When MgTe (phase not stated) is measured, the density is 3.86 g/cm³ (hexagonal). DFT (PBEsol) predicts that magnesium telluride in P63mc has a crystal density of 3.784 g/cm3, an average nearest-neighbour interatomic distance of 2.786 Å, a unit-cell parameter a of 4.555 Å, a lattice constant c of 14.84 Å and a mean Mg-site bond distance (CN = 4) of 2.787 Å.
PET-OMat-S (machine-learned potential) gives Mg2ReB6 in P6/mmm a c44 of 84.36 GPa.
PET-OMat-S (machine-learned potential) gives Sn2SbVO6 in Pmm2 a lowest optical phonon frequency at Γ (imaginary shown as negative) of -41.81 1/cm.
PET-OMat-S (machine-learned potential) predicts that Mn4FeNi5 in P4/mmm has a ΔEf of -0.04 eV atom⁻¹.
PBE+D3(BJ) gives NbW3S8 in P-6m2 ((0001) plane strained biaxially by -1.2%) (remark: doubtful: the average over energy may be far from the value at the Fermi level itself, and can even change the other way) a DOS within ~0.4 eV of EF of 0.189 states/eV per atom.
DFT (PBEsol) predicts that fluorite-type cobalt disilicide ((001) plane strained biaxially by -1%) has a DOS within ~0.2 eV of EF of 0.338 states/eV per atom, a Fermi-surface average of vF of 7.534 10⁵ m/s, an elastic strain energy of 1.824 meV per atom and a mean biaxial stress (tension positive) of -2.288 GPa.
PBE+U predicts that CsAgVF6 in Imma has a unit-cell parameter a of 7.704 Å, a unit-cell parameter b of 7.812 Å and a lattice constant c of 10.90 Å.
DFT (PBE) predicts that Ga8P3As2Sb3 in Pm (+1.2% biaxial strain in the (100) plane) has a first-shell Sb bond distance (max.) of 2.698 Å and a (100) out-of-plane strain of -0.631 %.
rev-vdW-DF2 predicts that SnPb3O4 in I4mm ((001) plane strained biaxially by +2.4%) has a me* of 0.31 m₀.
hybrid DFT (HSE06) gives Sr2TiSnO6 in Pmm2 a calculated band gap Eg of 3.71 eV.
DFT (PBEsol) gives CrGaF5 in Immm ((010) plane strained biaxially by +4.5%) (remark: doubtful) an elastic strain energy of 39.42 meV per atom.
r2SCAN+rVV10 gives Ti3WSi4 in Pm (remark: doubtful: it includes the strain energy of another functional's geometry) a ΔEf of -0.60 eV atom⁻¹.
DFT (r2SCAN) gives cubic zinc sulphide (under uniaxial strain of -0.8% in the [110] direction) an elastic strain energy of 0.434 meV per atom and a tension-positive uniaxial stress of -0.804 GPa.
DFT (PBEsol) gives ScMg2Se3F in P-6m2 (remark: without LO-TO splitting) an ω_max(Γ) of 346 1/cm.
PBE0@PBE gives MgAl4SnN6 in Cm a calculated lowest direct band-gap energy E_dir of 4.380 eV.
PBE+D3(BJ) gives Mn2Sb2Te5 in P-3m1 a V/N of 27.5 Å3/atom.
DFT (PBEsol) predicts that a nanosheet of ZrSnS2Se2 (+1.5% equibiaxial in-plane strain) (remark: doubtful) has an electron work function of 6.07 eV.
DFT (PBEsol) gives Ta5MoN6 in Pmm2 a ΔEf of -1.19 eV atom⁻¹.
AM05 gives Li2TaNbO6 in R-3 a me* of 0.61 m₀.
CHGNet 0.3.0 (machine-learned potential) predicts that Pb4MnS2Te3 in C2/m ((001) plane strained biaxially by +2%) has a V/N of 31.3 Å3/atom.
DFT (LDA) gives AlInGa6P2As6 in Cm ([100], [010] shear strain component = +2.25%) a calculated lowest direct band-gap energy E_dir of 0.512 eV.
DFT (PBEsol) gives Al4Zr3C6 in R-3m a ΔEf of -0.49 eV atom⁻¹.
DFT (PBEsol) predicts that Zr2Nb3C2N3 in Cm has a minimum first-shell distance around C of 2.155 Å and a first-shell C bond distance (max.) of 2.274 Å.
MACE-MPA-0 (machine-learned potential) predicts that HfTa2O6 in I4/mmm has a bulk modulus B0 of 295 GPa.
DFT (PBEsol) gives SnAs2Se4 in I-4m2 a DOS within ~0.2 eV of EF of 0.263 states/eV per atom.
Experimentally, MgCr2O4 (I41/amd) has a = 5.894, c = 8.315 Å (5.7 K, synchrotron X-ray powder diffraction). Experimentally, MgCr2O4 (magnesiochromite (spinel), Fd-3m) has a density of 4.39 g/cm³. DFT (r2SCAN) gives MgCr2O4 in I41/amd a unit-cell parameter a of 5.925 Å, a lattice constant c of 8.259 Å, a crystal density of 4.405 g/cm3, an average nearest-neighbour interatomic distance of 1.972 Å, a minimum first-shell distance around Mg of 1.961 Å and a first-shell Mg bond distance (max.) of 1.961 Å.
r2SCANh gives sodium trisulfide in Cmc21 (at the lattice parameters of Na2Se3) a calculated band gap Eg of 2.04 eV.
WC+SOC gives Au in Fm-3m (remark: doubtful) a DOS within ~0.2 eV of EF of 0.302 states/eV per atom.
DFT (LDA) gives Sn3CdZnSe5 in Cm a calculated band gap Eg of 0.00 eV.
PBE0 predicts that Na6SbBi in P-6m2 (under uniaxial strain of -1% in the [0001] direction) has a calculated band gap Eg of 1.26 eV.
PBE+D3(BJ) gives In2SbBi in P4mm (at 1.5 GPa) a unit-cell parameter a of 4.853 Å, a lattice constant c of 4.679 Å, a crystal density of 8.445 g/cm3, an average nearest-neighbour interatomic distance of 3.062 Å, a minimum first-shell distance around Bi of 3.101 Å and a first-shell Bi bond distance (max.) of 3.101 Å.
hybrid DFT (HSE06) predicts that ZrMoTi2O8 in C222 has a maximum spin magnetic moment on a single atom of 1.581 μB.